First-principles data

We ran r2SCAN on ScInO₃ (R3̄) and found that its bulk modulus is 183 GPa.
We ran r2SCAN+rVV10 on realgar (arsenic monosulfide) (P2₁/c) and found that its bulk modulus is 14 GPa. Measurements on it find a bulk modulus of 8.1 GPa (energy-dispersive X-ray diffraction).
We ran r2SCAN+rVV10 on CsTa(PO4)2 (C2/m) and found that its bulk modulus is 36 GPa.
When D024 DyAl₃ is calculated with r2SCAN, the bulk modulus is 81 GPa.
When hexagonal magnesium boronitride is calculated with PBEsol, the bulk modulus is 104 GPa.
We ran r2SCAN on VFeCoSi (F4̄3m) and found that its bulk modulus is 242 GPa.
We ran r2SCAN on HfCoSi₃ (Cmmm) and found that its bulk modulus is 168 GPa.
We ran r2SCAN on PrFe₄B₄ (P4₂/n) (spin-unpolarized) and found that its bulk modulus is 231 GPa.